DFT results

Calculations on Mn3IrC [P-4m2] with r²SCAN yield a net magnetic moment μ of 0.00 μB/atom.
With DFT-LDA, we obtain for SnCuAg2 [P3m1] (external pressure of 7.5 GPa) a density of states within about 0.2 eV of the Fermi energy of 0.331 states/eV per atom.
Calculations on Ag2Pb2CTe [P-6m2] with GGA-PBEsol yield an average volume per atom of 23.2 Å³ per atom.
Calculations on In2B2N3P [P3m1] with GGA-PBEsol yield a formation enthalpy of -0.03 eV per atom.
Calculations on TaNbP2 [Imm2] (+2.4% biaxial strain in the (010) plane, other dimensions held) with SevenNet-0 (machine-learned potential) yield an E(ε) − E(0) of 21.81 meV/atom and an average in-plane stress (σxx + σyy)/2 (tensile > 0) of 8.371 GPa.
With MACE-MPA-0 (machine-learned potential), we obtain for NbTiSr2O6 [P4/mmm] (biaxially strained by +3% in the (001) plane, cell otherwise fixed) (remark: without LO-TO splitting) a top zone-centre optical mode of 551 1/cm.
With PET-OMat-S (machine-learned potential), we obtain for W3Hf2N5 [P-6m2] a compression modulus of 306 GPa.
With rev-vdW-DF2, we obtain for GeS [R3m] (ε_biax = -2% in the (0001) plane) a unit cell dimension a of 3.722 Å, a c lattice constant of 10.10 Å, a density of 4.305 g/cm3, a ⟨dNN⟩ of 2.528 Å, a minimum first-shell distance around Ge of 2.528 Å and a longest Ge–neighbour distance in the first coordination sphere of 2.528 Å. Experiment gives unstrained GeS (amorphous) a density of 3.31 g/cm³.
With GGA-PBE, we obtain for Pb6OTe5 [C2/m] (ε_biax = -1.2% in the (001) plane) a unit cell dimension a of 23.22 Å, a unit-cell parameter b of 4.500 Å, a c lattice constant of 7.888 Å, a density of 8.066 g/cm3, a ⟨dNN⟩ of 2.947 Å and a minimum first-shell distance around O of 2.322 Å.
With MACE-MPA-0 (machine-learned potential), we obtain for VWNb2O8 [C2/m] (ε_biax = -0.8% in the (100) plane) (remark: not the ground state; doubtful: it relaxed to a cell whose proportions differ from the given one's by over 8%) an E(ε) − E(0) of 0.891 meV/atom and an average in-plane stress (σxx + σyy)/2 (tensile > 0) of -1.465 GPa.
Calculations on InTe [P-6m2] (ε_biax = -0.75% in the (0001) plane) with PBE+D3(BJ) yield a calculated Eg^dir of 0.363 eV. Experiment gives unstrained InTe (I4/mcm) a band gap of 0.22 eV (polycrystal, optical absorption).
Calculations on ordered Mg0.5Zn0.5Se [R3m] (uniaxial strain ε = +3% along [0001]) with GGA-PBE yield an average volume per atom of 25.6 Å³ per atom.
Calculations on SnHfO4 [P-3m1] (biaxially strained by +2% in the (0001) plane, cell otherwise fixed) with GW (G0W0 from PBE) yield a calculated bandgap of 3.28 eV.
Calculations on a two-dimensional crystal of NiPS3 with GGA-PBE (remark: not the ground state) yield an E_vac − EF of 5.27 eV.
With r²SCAN, we obtain for MnLiAsO4 [Pnma] (uniaxial strain ε = +1% along [001]) (remark: not the ground state) a largest local spin magnetic moment μ_spin of 4.222 Bohr magnetons.
With GGA-PBEsol, we obtain for Zr2VN3 [C2/m] (+2% biaxial strain in the (001) plane, other dimensions held) a density of states within about 0.4 eV of the Fermi energy of 0.450 states/eV per atom, a largest local spin magnetic moment μ_spin of 1.539 Bohr magnetons, an E(ε) − E(0) of 15.78 meV/atom and an average in-plane stress (σxx + σyy)/2 (tensile > 0) of 11.33 GPa.
With rigid-ion Morse (force field), we obtain for MgZnGe2O6 [Cm] an average volume per atom of 10.9 Å³ per atom.
Calculations on NbO2 [Pbca] (ε_biax = +1% in the (001) plane) with MACE-MPA-0 (machine-learned potential) yield an E(ε) − E(0) of 2.094 meV/atom and an average in-plane stress (σxx + σyy)/2 (tensile > 0) of 3.071 GPa.
With GFN1-xTB (tight binding), we obtain for ordered AlP0.5As0.5 [R3m] (uniaxial strain ε = +1.5% along [11-20]) an E(ε) − E(0) of 1.305 meV/atom and a σ_uniaxial (tensile > 0) of 1.283 GPa.
With PET-OMat-S (machine-learned potential), we obtain for Ru3CoSi4 [Pm] an average volume per atom of 13.2 Å³ per atom.
With r²SCAN, we obtain for B32 CdLi an average volume per atom of 18.5 Å³ per atom.
Calculations on FeMnMo4B4 [P4/m] (ε_biax = +3% in the (001) plane) with GGA-PBEsol yield a (001) out-of-plane strain of -2.310 %.
With PBE+U, we obtain for FeAgRbO2 [Cccm] a largest local spin magnetic moment μ_spin of 4.050 Bohr magnetons.
Calculations on Ni2CoTi [Amm2] with GGA-PBE yield a unit cell dimension a of 8.298 Å, a unit-cell parameter b of 5.072 Å and a c lattice constant of 8.853 Å.
With PET-OMAD-S (machine-learned potential), we obtain for MoTaN2Cl2 [P-6m2] (remark: doubtful: it includes the strain energy of another functional's geometry) a formation enthalpy of -0.35 eV per atom.
With rigid-ion Morse (force field), we obtain for ordered CaZr0.5Ti0.5O3 [P4/mmm] an average volume per atom of 12.7 Å³ per atom.
With PET-OMat-S (machine-learned potential), we obtain for NbN [I41md] a G_VRH of 203.4 GPa, an E_Hill of 501.4 GPa, a c11 of 635.1 GPa, a c12 of 176.2 GPa, a c13 of 151.2 GPa and a c33 of 585.5 GPa. Experimentally, NbN (hexagonal epsilon-NbN, P63/mmc) has a shear modulus of 200.5 GPa (ceramic, 300 K, ultrasonic interferometry). Experimentally, NbN (hexagonal) has a Young's modulus of 480 GPa.
With GGA-PBEsol, we obtain for cubic TiO2 [Fm-3m] an average volume per atom of 9.1 Å³ per atom. In experiments on TiO2 (P42/mnm), the volume is 10.41 Å³/atom (diffraction).
With SCAN, we obtain for Hf3TiO8 [P2/m] (+1% biaxial strain in the (100) plane) an average volume per atom of 11.9 Å³ per atom.
With PW91, we obtain for Ni5PdFeMn [P4/mmm] a net magnetic moment μ of 1.20 μB/atom.
With DFT-LDA, we obtain for ordered NbS0.5SeTe0.5 [P3m1] (biaxially strained by +1% in the (0001) plane, cell otherwise fixed) a density of states within about 0.2 eV of the Fermi energy of 0.972 states/eV per atom.
Calculations on TiSiO4 [F-43m] with GGA-PBE (remark: without LO-TO splitting) yield a top zone-centre optical mode of 1054 1/cm.